Computed values

We ran r2SCAN meta-GGA on BaBrO2(ClO2) [#8] (non-spin-polarized) and found that its formation energy is -0.9 eV atom⁻¹.

We ran r2SCAN+rVV10 on Ge3TeI2Br2 [C2] and found that its minimum optical phonon frequency at q = 0 is 16 cm-1, its highest Γ-point phonon frequency including LO–TO splitting is 206 cm-1 and its mean polar phonon frequency is 60 cm-1.

We ran a learned potential, at 300 K with vibrations, on a structure that the potential relaxed and DFT didn't on AlRhSb2O8 [Imm2] and found that its volume at 300 K from a machine-learned potential including vibrational effects is 10.57 Å³/atom.

We ran r2SCAN+rVV10 on CaCuIn2 [Cmcm] and found that its solar absorption efficiency of a flat surface is 39 %, its −Re(ε)/Im(ε) at a wavelength of 555 nm is 0.11, its optical reflectivity at a wavelength of 555 nm is 59 %, its T_vis (daylight, 10 nm thick film) is 19 %, its ΔR between polarizations at 555 nm is 8 points and its ωp,mid/ωp,max (principal values) is 0.86.

We ran r2SCAN meta-GGA on Pd2GaAl [#123] and found that its mass per unit volume is 8.96 g/cc, its cohesive energy (E_coh) is 4.38 eV atom⁻¹ and its DOS(EF) is 0.322 per eV per atom.

When Cu3TaTe3Se [R3m] is calculated with r2SCAN meta-GGA, the net spin moment is 0.0 μB/atom.

We ran DFT (PBE) on CsMo3S3 [#176] and found that its net spin moment is 0.0 μB/atom.

We ran r2SCAN, from the optical spectrum on Th2SeS2 [#12] and found that its plasma frequency of the Drude term is 2.68 eV.

We ran r2SCAN, from the Fermi surface on Sr4GaGe3 [Pmm2] and found that its mean plasma energy ħω_p is 2.22 eV.

When TlLu2Te6 [I4/mmm] is calculated with vdW-DF-cx, the formation energy is -0.7 eV atom⁻¹.

We ran r2SCAN meta-GGA on Na2PdC2 [#164] and found that its static dielectric constant ε0 is 11.

When half-Heusler ScPdSb [#216] is calculated with r2SCAN meta-GGA, the formation energy is -1.1 eV atom⁻¹.

When PdZn2Al [F-43m] is calculated with DFT (PBEsol), the volume per atom is 14 Å³/atom.

We ran r2SCAN+rVV10 on La3GaBr3 [#221] and found that its mass per unit volume is 5.29 g/cc, its energy relative to competing phases is -36 meV per atom, its cohesive energy (E_coh) is 4.49 eV atom⁻¹ and its DOS(EF) is 0.23 per eV per atom.

We ran r2SCAN meta-GGA on YGa2 [#191] and found that its volume per atom is 21 Å³/atom. When it is measured, the volume is 21.05 Å³/atom (diffraction).

When Ba5Zr5Ge2S19 [#12] is calculated with r2SCAN+rVV10, the formation energy is -1.8 eV atom⁻¹.

When Ni2PdCd2Zn [#123] is calculated with r2SCAN meta-GGA, the volume per atom is 14 Å³/atom.

We ran DFT (PBEsol) on LiNiSb [P-3m1] and found that its mass per unit volume is 6.31 g/cc and its DOS(EF) is 0.47 per eV per atom.

When Pt2CuGa [#139] is calculated with r2SCAN meta-GGA, the net spin moment is 0.0 μB/atom.

When RbCeNi2As2 [#164] is calculated with DFT (PBEsol), the lowest principal resistivity ρ_min at 300 K (phonon scattering only) is 22.20 μΩ·cm, the resistivity anisotropy ρ_max/ρ_min is 447.37, the resistivity due to phonon scattering at 77 K, calculated with Ziman's formula is 5.78 μΩ·cm, the temperature coefficient of the phonon-limited resistivity at 300 K is 0.36 % per K, the electron mean free time in the Drude model at 300 K is 23.4 fs and the plasma frequency (PBEsol) is 2.51 eV.

We ran r2SCAN meta-GGA on Mg2CoH6 [Fm-3m] (remark: the magnetic order is undecided) and found that its largest local moment is 0.41 μB, its magnetization is 0.11 T, its magnitude of the spin polarisation P at the Fermi energy is 11 % and its energy of the lowest non-ferromagnetic order relative to the ferromagnetic state is 2 meV per magnetic atom.

When BaSr4CaO6 [#12] is calculated with HSE06 hybrid DFT, the formation energy is -2.7 eV atom⁻¹.

When ZrNi2Pt [#139] is calculated with r2SCAN meta-GGA, the mass per unit volume is 11.89 g/cc, the energy relative to competing phases is 81 meV per atom, the cohesive energy (E_coh) is 5.80 eV atom⁻¹ and the DOS(EF) is 0.45 per eV per atom.

When rock-salt magnesium selenide [#225] is calculated with r2SCAN+rVV10, the formation energy is -1.5 eV atom⁻¹. Measurements on it find a formation enthalpy of -272 kJ/mol (NaCl type (B1), 298 K).